| Formula | Space group | System | Theory | Remark | Result | experiment |
|---|---|---|---|---|---|---|
| CdO4Sc2 | Cmcm, #63 | - | DD-r2SCANH with spin-orbit coupling | - | calculated E_g 5.64 eV | - |
| La2O13Ti5 | Pba2, #32 | - | r²SCAN | - | magnetic moment 0.00 μB per atom | - |
| Zn2AsCl | I-42d | - | HSE06 | - | calculated E_g 2.29 eV | - |
| RuTa3 | Fm-3m, #225 | spin-orbit: if heavy | the Boltzmann equation for a metal (on r2SCAN's electron-phonon coupling, with PBEsol's spin-orbit correction) | - | resistivity due to phonon scattering at 300 K, calculated with the r2SCAN functional and any correction for spin-orbit interaction 10.18 μΩ-cm; electrical resistivity due to phonon scattering at 300 K in the direction of highest conductivity (r²SCAN plus any spin-orbit coupling correction) 10.18 μΩ-cm; resistivity along the most resistive direction divided by that along the least resistive (r²SCAN, any spin-orbit correction included) 1.00; electron MFP at 300 K (r²SCAN, incl. SOC correction if any) 12.4 nm; electron Drude lifetime τ_D at T = 300 K from r2SCAN, with spin–orbit correction if any 16.4 fs; line resistivity at 8 nm linewidth and 300 K (square cross-section, r2SCAN with any spin-orbit coupling correction) 28.5 μΩ-cm | - |
| Ag6Cd3S3Sb4Se9 | P1, #1 | - | r²SCAN | - | ΔH_f -0.35 eV per atom | - |
| Ag2AlCd2GaSe3Te3 | P1, #1 | element: Al, hole: whole | r2SCAN, with a whole hole | - | first inflection point of the Al K-edge with a full core hole 1562.5 eV; position of the lowest-energy peak in the aluminum K-edge X-ray absorption spectrum calculated with a full 1s core hole 1563.1 eV; Al K-edge XANES first-peak cross section (full core hole) 0.410 Mb; Al K-edge XANES main peak position with a full core hole 1563.1 eV | - |
| tetradymite-type Bi2SeTe2 | - | - | rev-vdW-DF2 | - | atomic volume 32.9 Å³/atom | - |
| Al5C3N | P6_3/mmc, #194 | - | strained cells' levels (r2SCAN, without spin-orbit coupling) | - | conduction-band deformation potential 3.7 eV | - |
| Ca3O8V2 | C2/c, #15 | - | r2SCAN+U | - | atomic volume 12.8 Å³/atom | - |
| Hg4Ni4OF13 | F-43m | - | r2SCAN, from the optical spectrum | - | intraband plasma frequency 1.88 eV | - |
| O2Ti | C2/m, #12 | - | r2SCAN, from the elastic constants | - | polycrystalline longitudinal sound velocity 6.30 km s⁻¹; S-wave velocity V_S of the polycrystalline aggregate 3.44 km s⁻¹; Debye temperature (T_D) derived from the elastic tensor 433 K | O2Ti (P42/mnm): Debye temperature 781 K (from elastic constants, from Voigt-Reuss-Hill speeds of measured elastic constants); O2Ti (rutile, P42/mnm): longitudinal speed of sound 9400 m/s (average value), transverse speed of sound 5.076 km/s (single crystal, 298 K, Hill average from single-crystal constants, Brillouin scattering) |
| B2CrO6Sc | R-3, #148 | (2-1-16) facet | r2SCAN+U | - | surface energy per unit area 1.35 J/m² | - |
| AlCTa2 MAX phase | - | - | r²SCAN | - | shear modulus G 129 GPa; modulus of elasticity in tension 321 GPa | shear modulus 121 GPa (polycrystal, experiment), Young's modulus 292 GPa (polycrystal, experiment) |
| Co4GaNi8 | C2/m, #12 | - | r²SCAN | - | ΔH_f -0.06 eV per atom | - |
| GaLi6N4Sc | I2_13, #199 | - | r2SCAN with the gap of HSE06, with independent particles | - | imaginary refractive index k of the film at 193 nm 1.57; film n at 193 nm 2.57 | - |
| Fe2H6Ir | P2_1/c, #14 | - | r²SCAN | - | ΔH_f 0.14 eV per atom | - |
| O34RhTa13 | P-1, #2 | - | HSE06 | - | calculated E_g 3.08 eV | - |
| GeInSe | R-3m, #166 | carriers: both | HSE06 with spin-orbit coupling where it matters, at 300 K | - | HSE06 electron DOS mass 0.08 m₀; m*_DOS,h (HSE06) 0.42 m₀ | - |
| Cd3GeLi2SSe2Te3 | P1, #1 | - | an optimally tuned hybrid (PBE-based) | - | short-range HFX fraction α_SR (tuned) 37.6 %; spread of the WF selected for tuning 3.03 Å² | - |
| FeLi2NiO4 | P2/m, #10 | - | r2SCAN+U | the magnetic order is undecided | magnetic moment 0.75 μB per atom | - |
| OZr2 | P-31m, #162 | (11-21) facet | r²SCAN | - | surface energy per unit area 1.72 J/m² | - |
| CrGeS3 | R-3, #148 | - | HSE06 | - | calculated E_g 2.49 eV | - |
| ordered Hf0.5Zr0.5N | R-3m, #166 | - | r²SCAN | - | rms Fermi velocity 5.16 10⁵ m/s; plasma frequency along the a axis 3.31 eV; ω_p (E ∥ b) 3.31 eV; c-axis plasma energy ħω_p 2.55 eV | - |
| O4PaY | I4_1/amd, #141 | - | r²SCAN | - | magnetic moment 0.00 μB per atom | - |
| AgCaLiPdSb2 | R3m, #160 | - | PBEsol | - | theoretical density 6.23 g/cm³; E_hull (compound itself excluded from the hull) 131 meV per atom; DOS at E_F 0.59 per eV per atom | - |
| HfSi2O3N2 | Pbam | - | r²SCAN | - | K_0 214 GPa | - |
| BeRu4SiTi2 | I4_1/amd, #141 | - | r²SCAN | - | hardening of the highest Raman-active phonon for 1% linear compression 23.5 cm-1 | - |
| Ga2I3Tl | P2_1/m, #11 | (100) facet | r2SCAN+rVV10 | - | surface energy per unit area 0.24 J/m² | - |
| As2Ca2Zn | Pm, #6 | - | HSE06 | - | calculated smallest valence-to-conduction band separation at the same k-point 0.59 eV | - |
| CoPV | F-43m, #216 | - | r²SCAN | - | ΔH_f -0.57 eV per atom | - |
| O6SiTiV | P4_2nm, #102 | - | r2SCAN+U | - | atomic volume 9.3 Å³/atom | - |
| ZnIn3As3Te | R3m | start: r²SCAN, carriers: electrons | G₀W₀@r2SCAN, with spin-orbit coupling where it matters, averaged at 300 K, over all directions | - | average electron effective mass m_e* from G0W0 0.06 m₀ | - |